DFT results

According to HSE06, MoPt2 [Immm] ((100) in-plane biaxial strain of +1.6%, no out-of-plane cell relaxation) (remark: without LO-TO splitting) has an ω_max(Γ) of 171 1/cm. According to r2SCAN, CdZnTe2 [R3m] (+6.75% shear strain between [1-100] and [0001]) has a mean distance to the closest neighbouring atom of 2.695 Å, a shortest Te–neighbor distance in the first coordination shell of 2.647 Å and a longest Te–neighbour distance in the first coordination sphere of 2.830 Å. According to r2SCAN, FeAl [Imma] has a minimum optical phonon frequency ω_min at the Γ point (imaginary modes negative) of 115.9 1/cm. According to r2SCAN, Be3N2 [P6_3/mmc] (ε_biax = +1.2% in the (0001) plane) (remark: without LO-TO splitting) has an ω_max(Γ) of 1131 1/cm. According to PBEsol, CaV2O6 [C2/m] has a crystallographic density Dx of 2.937 g cm⁻³, a mean distance to the closest neighbouring atom of 1.772 Å, an a-axis lattice constant of 10.59 Å, a b of 3.614 Å, a unit-cell parameter c of 7.165 Å and a β (conventional cell) of 101.2 deg. In the lab, it shows a = 10.049, b = 3.671, c = 7.033 Å (powder XRD, on the paper's own axes). At the LDA level, MgPd2Al [Fm-3m] shows a formation energy per atom of -0.86 eV/atom. According to PBEsol, BiGaSO6 [P312] has a minimum optical phonon frequency ω_min at the Γ point (imaginary modes negative) of 85.57 1/cm, a relative permittivity εr (electronic contribution, averaged over directions) of 5.224, an isotropically averaged refractive index n(λ → ∞) of 2.286 and a linear birefringence (e-ray index minus o-ray index) of 0.060. At the r²SCAN+D3(BJ) level, Pt5Pd3 [R-3m] shows a density of states within about 0.2 eV of the Fermi energy of 1.695 states/eV per atom.